Computed values

We ran PET-OMat-S (machine-learned potential) on Hf2Mn (I4/mmm) (on the lattice of Ta2Mn) and found that its bulk modulus is 196 GPa. We ran r²SCAN-L on K4Ta3NbO12 (Im-3m) (-1% biaxial strain in the (111) plane) and found that its energy relative to the unstrained cell is 3.244 meV/atom and its mean in-plane stress, positive in tension is -3.705 GPa. When La2GeBr2 (P-3m1) (on the lattice of La2SiBr2) is calculated with evGW0@r²SCAN, the calculated band gap is 0.6 eV. When C20H8S2 (P2_1/c) (at 2 GPa) is calculated with r²SCAN+D3(BJ), the volume is 9 Å³ per atom. Measurements on C20H8S2 (P21/c) at ambient pressure find a volume of 10.75 Å³/atom (173 K, diffraction). We ran vdW-DF-C09 on Mo4Rh8Co3Ni (Cm) (remark: doubtful: the run may have ended in a false, metastable or unconverged electronic or spin state) and found that its net magnetic moment is 0.0 μB per atom. We ran DFT (r2SCAN) on Y3Li4Ge4 (Immm) (on the lattice of Y3Cu4Ge4) and found that its mean distance to the nearest neighbour is 2.634 Å and its mean distance from the Li site to its 5 nearest neighbours is 2.532 Å. We ran DFT-PBEsol on W4IrPt3 (Fmm2) (+1.6% uniaxial strain along [010]) and found that its density of states within about 0.2 eV of the Fermi level is 0.580 states/eV per atom, its energy relative to the unstrained cell is 6.786 meV/atom and its uniaxial stress, positive in tension is 8.884 GPa. When BaCuSO (Pmmm) (-1.5% uniaxial strain along [001]) is calculated with MACE-MPA-0 (machine-learned potential), the energy relative to the unstrained cell is 0.869 meV/atom and the uniaxial stress, positive in tension is -0.900 GPa. We ran WC on Ba2GaTaO6 (Fm-3m) (remark: doubtful: it includes the strain energy of another functional's geometry) and found that its formation energy is -2.8 eV per atom. We ran hybrid DFT (HSE06) on Pd3In (Pm-3m) (+0.8% uniaxial strain along [111]) and found that its calculated band gap is 0.0 eV. When Sb2Te3 (P-3m1) (+3% uniaxial strain along [1-100], other dimensions held) is calculated with r²SCAN+D3(BJ), the energy relative to the unstrained cell is 5.998 meV/atom and the uniaxial stress, positive in tension is 1.913 GPa. We ran optB86b-vdW on Ni12AlSi3 (P4/mmm) and found that its density of states within about 0.4 eV of the Fermi level is 0.798 states/eV per atom. When CuFe2Si (Fm-3m) is calculated with DFT-PBEsol (remark: doubtful), the shear modulus (Hill average) is 88.20 GPa, the Young's modulus (Hill average) is 234.4 GPa, the Poisson's ratio (Hill average) is 0.329, the longitudinal speed of sound in a polycrystal is 6.611 km/s, the transverse speed of sound in a polycrystal is 3.339 km/s and the elastic Debye temperature is 506.3 K. When Mo3CoNi2Si3 (P3m1) is calculated with RPA@r²SCAN, the formation energy is 0.1 eV per atom. When Ti5Co4Al (P4/mmm) (-2% biaxial strain in the (110) plane) is calculated with DFT-PBEsol, the lattice constant a is 2.876 Å, the lattice constant c is 15.80 Å, the density is 6.382 g/cm³, the mean distance to the nearest neighbour is 2.509 Å, the shortest distance from Al to its first shell of neighbours is 2.772 Å and the longest distance from Al to its first shell of neighbours is 2.876 Å. We ran TM on Y2BiTe (Imma) and found that its density of states within about 0.4 eV of the Fermi level is 0.416 states/eV per atom. When ordered TiSe1.75Te0.25 (P3m1) is calculated with r²SCAN+D3(BJ), the density of states within about 0.4 eV of the Fermi level is 0.345 states/eV per atom. When Sc3Co2Zn (P4/mmm) is calculated with hybrid DFT (HSE06), the density of states within about 0.2 eV of the Fermi level is 0.386 states/eV per atom, the spin polarisation near the Fermi level is 41.93 % and the largest spin moment on one atom is 1.580 μB. We ran HSEsol on Cr3Co (Pm-3n) (+0.8% uniaxial strain along [001]) and found that its calculated band gap is 0.0 eV. We ran DFT (r2SCAN) on RbNa2ReO4 (I-4) (remark: doubtful) and found that its mean electron effective mass is 3.47 electron masses. We ran BLYP on ordered Ta0.5Nb0.5VO3 (R3) (spins ferromagnetic) and found that its net magnetic moment is 0.4 μB per atom. When LuNiC2 (P4/nmm) (on the lattice of ScNiC2) is calculated with DFT (r2SCAN), the mean distance to the nearest neighbour is 1.768 Å and the mean distance from the Lu site to its 5 nearest neighbours is 2.351 Å. We ran WC on LiIrSe2 (P-3m1) (at 4 GPa) and found that its calculated smallest direct gap is 0.791 eV. We ran hybrid DFT (HSE06) on ordered Mg2Zn0.5Hg0.5As2 (P3m1) (-4.5% uniaxial strain along [0001], other dimensions held) and found that its calculated band gap is 0.6 eV. We ran PET-OMat-S (machine-learned potential) on Na2BaPb2Te4 (C2/m) (remark: without LO-TO splitting) and found that its highest zone-center phonon frequency is 167 cm⁻¹. When C8H8O2S2 (P-1) is calculated with r²SCANh, the calculated band gap is 1.9 eV. When ordered AuAl0.5Ga0.5S0.5Se1.5 (P1) is calculated with DFT-PBEsol (remark: without LO-TO splitting), the highest zone-center phonon frequency is 392 cm⁻¹. When Hf2PdPtGe2 (Pmc2_1) is calculated with DFT-PBEsol, the density is 13.50 g/cm³, the mean distance to the nearest neighbour is 2.584 Å, the lattice constant a is 3.932 Å, the lattice constant b is 7.640 Å, the lattice constant c is 6.582 Å and the mean distance from the Hf site to its 15 nearest neighbours is 3.064 Å. We ran hybrid DFT (HSE06) on NbRh (Pmma) and found that its calculated band gap is 0.0 eV. In experiments on NbRh (L1_0, P4/mmm), the band gap is 0 eV (a metal, no gap). We ran DFT (r2SCAN) on Ga7P4Sb3 (R3m) and found that its lattice constant a is 4.063 Å, its lattice constant c is 69.85 Å, its density is 4.875 g/cm³, its mean distance to the nearest neighbour is 2.429 Å, its shortest distance from Sb to its first shell of neighbours is 2.558 Å and its longest distance from Sb to its first shell of neighbours is 2.657 Å. When CsCuBr2 (P4/nmm) is calculated with HSE12s, the calculated smallest direct gap is 3.584 eV and the hole mass (harmonic mean over directions) is 0.968 m_e. We ran hybrid DFT (HSE06) on SiS2 (C222_1) and found that its density is 2.110 g/cm³, its mean distance to the nearest neighbour is 2.130 Å, its lattice constant a is 5.479 Å, its lattice constant b is 10.61 Å, its lattice constant c is 9.983 Å and its mean distance from the S site to its 2 nearest neighbours is 2.136 Å. Measurements on SiS2 (orthorhombic, Ibam) find a density of 2.02 g/cm³.